Calculated properties

1. ZrSbSe (Immm, No. 71): PET-OMAD-S (machine-learned potential) (remark: without LO-TO splitting) highest phonon wavenumber at q = 0 (without LO–TO splitting) 252 cm-1
2. HfSi2C3 (Imm2, No. 44): DD-r²SCANH calculated widest band gap in the vicinity of the Fermi level 1.304 eV, calculated energy of the lowest unoccupied state relative to the highest occupied state 1.304 eV
3. CaMg2Zn9 (C2/m, No. 12), neutral missing Zn atom (V_Zn) (site 2 of 3), 36-atom cell: GGA-PBEsol electronic DOS in a window of about ±0.4 eV centered on the Fermi energy 0.292 states/eV per atom
4. VPd12 (Im-3, No. 204), Au-on-Pd substitution (Au_Pd), 1 in 24: WC electronic DOS in a window of about ±0.4 eV centered on the Fermi energy 1.240 states/eV per atom
5. TaAu5 (Amm2, No. 38), (010) face, 7.0 Å film: HSEsol calculated band-gap energy 0.00 eV
6. Lu5Ge3C (P63/mcm, No. 193): HSE electronic DOS in a window of about ±0.4 eV centered on the Fermi energy 0.385 states/eV per atom
7. Ca2VO3 (Immm), N substituting for O (site 1 of 2), 1 in 24: DD-r²SCANH calculated widest band gap in the vicinity of the Fermi level 2.489 eV, calculated energy of the lowest unoccupied state relative to the highest occupied state 2.489 eV, total spin moment ms of the cell 1 μ_B, maximum local spin moment 2.426 μ_B
8. ordered ZnS0.4Se0.2Te0.4 (I-4m2, No. 119), (100) face, 6.1 Å film: r²SCAN VBM depth below vacuum 5.28 eV
9. Hf3Cu4Si4 (C2/m, No. 12): r²SCAN cell parameter a 7.432 Å, b-axis length 12.94 Å, unit cell dimension c 3.897 Å
10. LaHf2Pd9 (P4/mmm, No. 123), neutral Hf-on-Pd antisite defect (Hf_Pd) (site 3 of 4), 24-atom cell: r²SCAN+SOC electronic DOS in a window of about ±0.4 eV centered on the Fermi energy 0.407 states/eV per atom
11. VSn3S3Se5 (Pm, No. 6), 2D sheet, 1 layer: r²SCAN+D3(BJ) (remark: doubtful: it includes the strain energy of another functional's geometry) enthalpy of formation -0.45 eV per atom
12. TiRuRhAl (F-43m, No. 216), Si-on-Al substitution (Si_Al), 1 in 8: HSE electronic DOS in a window of about ±0.4 eV centered on the Fermi energy 0.262 states/eV per atom
13. RuO2 (P42/mnm), (100) surface, 6.7 Å film: GGA-PBEsol E_vac − EF 5.67 eV; vs experiment: RuO2 (P42/mnm): work function 5.1 eV
14. HfZr2C3 (P-3m1): MACE-MPA-0 (machine-learned potential) cell volume per atom 13.0 Å³/atom
15. Sc3BC3 (P4/mmm, No. 123), neutral missing C atom (V_C) (next to 6 Sc), 28-atom cell: GGA-PBEsol electronic DOS in a window of about ±0.4 eV centered on the Fermi energy 0.364 states/eV per atom
16. RbAuSeS2 (C2/c, No. 15): PET-MAD-S 1.6+D3(BJ) (machine-learned potential) Voigt–Reuss–Hill shear modulus 7.63 GPa, Young's modulus (Voigt–Reuss–Hill average) 19.98 GPa, Poisson's ratio νH in the Hill approximation 0.310, polycrystalline P-wave velocity 2.322 km/s, aggregate shear-wave velocity VS 1.219 km/s, elastic Debye temperature θD 134.4 K
17. YBiV2O8 (I-4m2, No. 119): GW (G0W0 from r²SCAN) calculated widest band gap in the vicinity of the Fermi level 4.730 eV, calculated energy of the lowest unoccupied state relative to the highest occupied state 4.730 eV; vs experiment: Bi0.5Y0.5VO4 (alloy, I41/amd): band gap 2.7 eV (diffuse reflectance onset)
18. Ba3Hg10In (C2/m, No. 12), Au-on-Hg substitution (Au_Hg) (10-fold site), 1 in 20: HSE electronic DOS in a window of about ±0.4 eV centered on the Fermi energy 0.441 states/eV per atom
19. MgCeCu2 (P63/mmc), (10-10) surface, 3.9 Å film: GGA-PBEsol E_vac − EF 2.83 eV
20. WMo4S4Se6, Br substituting for Se (site 1 of 6) in a sheet, 1 in 12: HISS (remark: doubtful) E_vac − EF 4.70 eV
21. Hf4CN3 (P4/mmm, No. 123): GGA-PBEsol (remark: without LO-TO splitting) highest phonon wavenumber at q = 0 (without LO–TO splitting) 591 cm-1
22. TaTi5C4Si2 (P-3m1, No. 164), neutral missing Si atom (V_Si), 48-atom cell: r²SCAN electronic DOS in a window of about ±0.4 eV centered on the Fermi energy 0.363 states/eV per atom
23. IrCu7 (Fm-3m, No. 225), neutral Cu-on-Ir antisite defect (Cu_Ir), 32-atom cell, Cu-rich: SOGGA (remark: doubtful: it includes the strain energy of another functional's geometry) E_form 0.14 eV
24. RhIn2 (Fm-3m, No. 225), (311) face, 11.4 Å film: optB88-vdW (remark: doubtful: it includes the strain energy of another functional's geometry) surface energy 1.23 J/m²
25. TaRu2RhAl2 (P4mm, No. 99), neutral missing Rh atom (V_Rh) (site 2 of 2), 48-atom cell, from the pure elements: GGA-PBEsol E_form 2.94 eV
26. Ca3Zn2Si4 (C2/m, No. 12), (001) face, 16.2 Å film: HISS calculated band-gap energy 0.00 eV
27. In2Ga6As6BiP (Pm, No. 6): WC electronic DOS in a window of about ±0.4 eV centered on the Fermi energy 0.067 states/eV per atom
28. Ta4Mo2C5 (C2): PET-MAD-S 1.6 (machine-learned potential) Voigt–Reuss–Hill shear modulus 99.59 GPa, Young's modulus (Voigt–Reuss–Hill average) 256.8 GPa, highest zone-center phonon frequency of the computed cell 674.2 cm-1, excess enthalpy over a mechanical mixture of C2/m Mo6C5 and C2/m Ta6C5 7.442 meV per atom, Poisson's ratio νH in the Hill approximation 0.289, polycrystalline P-wave velocity 5.179 km/s
29. BaPdGa6 (P4/mmm, No. 123), neutral missing Ga atom (V_Ga) (next to 5 Ga), 32-atom cell, from the pure elements: GGA-PBEsol E_form 1.43 eV
30. CaY3Pt8 (P3m1), Ir substituting for Pt (site 2 of 4), 1 in 24: SevenNet-0 (machine-learned potential) substitutional energy 0.61 eV
31. LaAuZnAs2 (P3m1, No. 156), Ga-on-Zn substitution (Ga_Zn), 1 in 9: HSE substitutional energy 0.83 eV
32. Sr2PdZn (R3m, No. 160), (11-20) face, 8.8 Å film: DFT-LDA E_vac − EF 2.13 eV